DFT results

Ni5Au (P4/mmm) | HSE (remark: doubtful) | average volume per atom: 12 Å^3/atom
Rb₂FCl (R3̄m), on the lattice of Cs2FCl | HSE | calculated direct gap E_g,dir: 5.713 eV
AlAgPd₂ (P4/mmm) | PET-OMAD-S (machine-learned potential) | arithmetic mean of the Voigt and Reuss shear moduli: 54.04 GPa | Young's modulus (Voigt–Reuss–Hill average): 144.5 GPa | C11: 218.9 GPa | C12: 97.35 GPa | C13: 127.7 GPa | C33: 184.3 GPa
CoPt3 (C2/m) | mBEEF (remark: doubtful: the run may have ended in a false, metastable or unconverged electronic or spin state) | N(E) within ~0.2 eV of E_F: 0.955 states/eV per atom | average electron speed at the Fermi level: 3.777 10⁵ m/s | degree of spin polarisation around E_F: -22.72 % | maximum spin magnetic moment on a single atom: 2.223 Bohr magnetons [expt.: CoPt3 (Pm-3m): ordered moment 1.64 μB (for Co, polarized neutron diffraction)]
Cd₂CaSb₂ (P3̄m1) | LDA | average volume per atom: 27 Å^3/atom [expt.: volume 28.44 Å³/atom (diffraction)]
In₂N (I4₁/amd) | r²SCAN | formation energy from the elements: 0.4 eV atom⁻¹
In₂SSe₂ (R3̄m) | PET-OMAD-S+D3(BJ) (machine-learned potential) | bulk modulus K: 48 GPa
Cd₅Mg₂Te₇ (Imm2) | r²SCAN | average volume per atom: 35 Å^3/atom
La₂Pd₂PBiO₂ (P4mm), at 10 GPa | GGA-PBEsol | average volume per atom: 17 Å^3/atom
Cu₃As₂O₈ (P1̄) | HSEsol (remark: not the ground state) | maximum spin magnetic moment on a single atom: 0.783 Bohr magnetons
LuLi₂O₆Cl (R3̄), at 8 GPa | AK13 | calculated direct gap E_g,dir: 2.935 eV
GaIn₅P₄Sb₂ (P3m1) | HSE | calculated bandgap energy: 0.0 eV
rhombohedral LaFeO3 (R-3c), -2% uniaxial strain along [0001] | HSE (remark: doubtful) | calculated bandgap energy: 1.8 eV
InPdPtSc (F4̄3m) | GGA-PBEsol | average volume per atom: 17 Å^3/atom
PdTiSi (P6₃mc) | HSE | min. optical phonon freq. at Γ (imag. as negative): 115.8 cm^-1
GaRh₇ (Fm3̄m), +1.6% uniaxial strain along [001] | GFN1-xTB (tight binding) | energy difference ΔE with respect to the unstrained lattice: 2.264 meV per atom | σ_uniaxial (tensile > 0): 2.806 GPa